Calculated properties

With DFT-HSE06, we obtain for Ag1 Bi1 O2 (space group P4mm) (at 3 GPa) a theoretical band gap of 0.73 eV.
As measured, TiAl (phase not stated) at ambient pressure has a band gap of 0 eV (metallic, no gap). Calculations on γ-TiAl (at 6 GPa) with DFT-r2SCAN yield a theoretical band gap of 0.00 eV.
With DFT-PBEsol, we obtain for ordered InP0.8Sb0.2 (space group R3m) a theoretical band gap of 0.00 eV.
With GW (G0W0 from PBE), we obtain for Pt1 S4 Zr1 (space group P2/m) (ε = +3% along [001], all other strain components zero) a theoretical band gap of 1.27 eV.
With rev-vdW-DF2, we obtain for Ge4S2SeTe (space group Pm) (Pm order with 44% unlike pairs) a theoretical band gap of 0.29 eV.
With DFT-r2SCAN, we obtain for Si11 Sn1 (space group C222) (-1.6% isotropic strain within the (001) plane) a theoretical band gap of 0.00 eV.
Calculations on ordered Ge0.75Si0.25 (space group P63mc) (-0.8% isotropic strain within the (0001) plane) with HSEsol yield a theoretical band gap of 0.80 eV.
Calculations on NiTeSe (space group P3m1) (+2% uniaxial strain along [0001], other dimensions held) with PW91 yield a theoretical band gap of 0.00 eV.
When H2CdO2 (P-3m1) is measured, the band gap is 4.45 eV (nanostructure, 40 nm, optical absorption). With DFT-HSE06, we obtain for brucite-type H2CdO2 a theoretical band gap of 3.31 eV.
When HfSe2 (P-3m1) is measured, the band gap is 1.13 eV (CdI2 type, indirect, optical absorption). Calculations on 1T-HfSe2 (space group P-3m1) with HSEsol yield a theoretical band gap of 0.84 eV.
With DFT (LDA), we obtain for RuCo2PtAl4 (space group Cmmm) a theoretical band gap of 0.00 eV.
In experiments on Mo1 S2 Se2 W1 (alloy, P63/mmc), the optical gap is 1.74 eV (nanostructure, UV-Vis absorbance). Calculations on Mo1 S2 Se2 W1 (space group P-6m2) (under uniaxial strain of -0.5% in the [1-100] direction) with PBE+D3(BJ) yield a theoretical band gap of 0.61 eV.
Calculations on TaSnPtS6 (space group P3m1) (at 3 GPa) with DFT (LDA) yield a theoretical band gap of 0.00 eV.
Calculations on Bi2 Cl1 O4 Yb1 (space group P4/mmm) with DFT-PBE (remark: 4f levels left out) yield a theoretical band gap of 0.00 eV.
With DFT-PBEsol, we obtain for TaMoN2 (space group P-6) a theoretical band gap of 0.00 eV.
With SCAN, we obtain for calcite-type SrCO3 (under uniaxial strain of -3% in the [1-100] direction) a theoretical band gap of 5.19 eV.
Calculations on Ba1 Cu2 S3 (space group Cmcm) with DFT-PBE yield a theoretical band gap of 0.00 eV.
Calculations on La3YO6 (space group Cm) with HSEsol yield a theoretical band gap of 5.34 eV.
When W0.75Mo0.25S2 (alloy, P63/mmc) is measured, the optical gap is 1.9 eV (1 layer, reflectance contrast at room temperature). Calculations on ordered W0.75Mo0.25S2 (space group Imm2) (under uniaxial strain of -2% in the [100] direction) with revTPSS yield a theoretical band gap of 0.86 eV.
With DFT (LDA), we obtain for IrCu2Al (space group R3m) (at 7.5 GPa) a theoretical band gap of 0.00 eV.
With DFT-HSE06, we obtain for Ba1 O6 Sr1 Ti1 Zr1 (space group Pmm2) (under uniaxial strain of -2.4% in the [001] direction) a theoretical band gap of 3.76 eV.
When Mg1 Te1 (phase not stated) is measured, the band gap is 3.49 eV. Calculations on Mg1 Te1 (space group P63mc) with DFT-PBE yield a theoretical band gap of 2.48 eV.
Calculations on MoS2 (space group Pa-3) (at 1.5 GPa) with DFT (LDA) yield a theoretical band gap of 0.00 eV.
Calculations on double perovskite MgPb2TeO6 (space group Fm-3m) (+1.5% isotropic strain within the (001) plane) with B3LYP (remark: doubtful: the step to a band edge, which was taken from another method's bands, may not hold here) yield a theoretical band gap of 4.31 eV.